First-principles data

Q: What does r²SCAN give for fluorite-type LaH2 (Fm-3m)?
A: The resistivity ρ at 300 K is 21.7 μΩ cm.
Experimentally, it has a resistivity of 30 μΩ cm (295 K).